DFT results

AuGaHgY in F4̄3m, cubic | rSCAN | volume: 20.7 Å³/atom
Hg3Zn2Te5 in I-4m2 | r2SCAN+D3(BJ) | volume: 32.0 Å³/atom
BaS₂ in I4/mcm, tetragonal, +1.5% biaxial strain in the (001) plane | DFT-r2SCAN | volume: 28.3 Å³/atom; vs expt.: unstrained BaS2 (C2/c): volume = 29.04 Å³/atom (diffraction)
Ti2AlSi in P4/mmm | DFT-HSE06 | volume: 14.9 Å³/atom